{"formula": "B2 nickel monoaluminide", "sg": "Pm-3m", "xc": "LDA", "DOS near EF (about ±0.2 eV) [states/eV per atom]": 0.395, "mean magnitude of the group velocity on the Fermi surface [10⁵ m/s]": 7.601, "Voigt–Reuss–Hill shear modulus [GPa]": 84.50, "polycrystalline Young's modulus (Hill) [GPa]": 219.4, "stiffness matrix element C11 [GPa]": 236.9, "stiffness matrix element C12 [GPa]": 153.3, "lab value": "shear modulus = 71.5 GPa (B2, 298 K), Young's modulus = 188 GPa, C11 = 204.6 GPa (single crystal), C12 = 143 GPa (B2, single crystal, 298 K)"}
{"formula": "cubic MgPb2TeO6", "xc": "mBJ+SOC", "electron effective mass [m₀]": 0.43}
{"formula": "K2Li8TaNbO10", "sg": "P1", "case": "-0.8% biaxial strain in the (010) plane", "xc": "HSE06", "calculated minimum direct band gap [eV]": 5.739}
{"formula": "PbZrO2Se", "sg": "P4/mmm", "xc": "r2SCAN", "electron effective mass [m₀]": 0.15}
{"formula": "PrCo6Ga6", "sg": "Immm", "xc": "PBE", "lattice parameter along the a axis [Å]": 5.078, "unit cell dimension b [Å]": 8.285, "c [Å]": 8.683}
{"formula": "SrLaFeTiO6", "sg": "F-43m", "case": "-1.5% uniaxial strain along [111]", "xc": "CHGNet 0.3.0 (machine-learned potential)", "energy relative to the unstrained structure [meV per atom]": 0.186, "uniaxial stress (tension positive) [GPa]": -3.115}
{"formula": "Pr2Mn4Co13", "sg": "R3m", "xc": "PBE", "lattice parameter along the a axis [Å]": 8.439, "c [Å]": 12.35}
{"formula": "GaAlCO", "sg": "P3m1", "case": "at 5 GPa", "xc": "RPBE", "V/N [Å3/atom]": 12.2}
{"formula": "TaCoAl2", "sg": "I-4m2", "xc": "MACE-MPA-0 (machine-learned potential)", "stiffness matrix element C44 [GPa]": 50.00, "isotropic Poisson ratio (VRH)": 0.373}
{"formula": "TiGe2O6", "sg": "C222", "xc": "PBEsol", "remark": "without LO-TO splitting", "highest Γ-point phonon frequency [1/cm]": 996}
{"formula": "MoFe2B4", "sg": "Immm", "case": "-1% uniaxial strain along [010]", "xc": "r2SCAN", "magnetic moment [μB/atom]": 0.29}
{"formula": "Zr3GeO8", "sg": "Immm", "xc": "HSE06@PBE", "calculated minimum direct band gap [eV]": 3.845}
{"formula": "GeSi2O6", "sg": "C2", "case": "-4.5% biaxial strain in the (001) plane, other dimensions held", "xc": "vdW-DF2", "calculated bandgap [eV]": 4.84}
{"formula": "Cd2ZnS3", "sg": "I-4m2", "case": "+3% biaxial strain in the (001) plane", "xc": "revPBE", "calculated bandgap [eV]": 1.33}
{"formula": "Pt3PdGeSi3", "sg": "Pm", "case": "+3% biaxial strain in the (100) plane", "xc": "PET-OMat-S (machine-learned potential)", "energy relative to the unstrained structure [meV per atom]": 13.35, "average in-plane normal stress (+ tensile, − compressive) [GPa]": 4.292}
{"formula": "ScInO3", "sg": "R3c", "case": "-1% biaxial strain in the (10-10) plane", "xc": "MACE-MPA-0 (machine-learned potential)", "V/N [Å3/atom]": 12.5}
{"formula": "HfRhGe", "sg": "P-62m", "xc": "r2SCAN", "lattice parameter along the a axis [Å]": 6.570, "c [Å]": 3.913, "theoretical density [g/cc]": 12.06, "mean nearest-neighbour distance [Å]": 2.603, "d_min(Hf–first shell) [Å]": 2.768, "longest Hf bond length in the first coordination shell [Å]": 3.391, "lab value": "a = 6.591, c = 3.882 Å (X-ray powder diffraction)"}
{"formula": "HfSiC2", "sg": "P63mc", "case": "+1.6% biaxial strain in the (0001) plane", "xc": "PBE", "calculated minimum direct band gap [eV]": 1.138}
{"formula": "In2AlAsSb2", "sg": "P3m1", "case": "at 2 GPa", "xc": "PBEsol", "lattice parameter along the a axis [Å]": 4.372, "c [Å]": 10.69, "theoretical density [g/cc]": 5.397, "mean nearest-neighbour distance [Å]": 2.608}
{"formula": "rock-salt barium selenide", "case": "+0.75% biaxial strain in the (001) plane", "xc": "PBEsol", "remark": "without LO-TO splitting", "highest Γ-point phonon frequency [1/cm]": 111, "lab value": "unstrained BaSe (Fm-3m): highest zone-centre phonon = 100 cm⁻¹ (infrared reflection TO mode)"}
{"formula": "SrLa2Hf3O9", "sg": "P-3m1", "xc": "PBEsol", "theoretical density [g/cc]": 8.415, "mean nearest-neighbour distance [Å]": 2.189, "lattice parameter along the a axis [Å]": 5.828, "c [Å]": 7.010, "average Hf-site bond length (6 nearest neighbors) [Å]": 2.049}
{"formula": "Ca2BiTaO6", "sg": "Pmm2", "xc": "SevenNet-0 (machine-learned potential)", "V/N [Å3/atom]": 16.8}
{"formula": "Tb3Ni13B2", "sg": "P6/mmm", "xc": "PBE", "V/N [Å3/atom]": 12.8, "lab value": "volume = 12.86 Å³/atom (diffraction)"}
{"formula": "In3GaAs4", "sg": "R3m", "case": "+0.8% biaxial strain in the (0001) plane", "xc": "r2SCAN", "V/N [Å3/atom]": 27.4}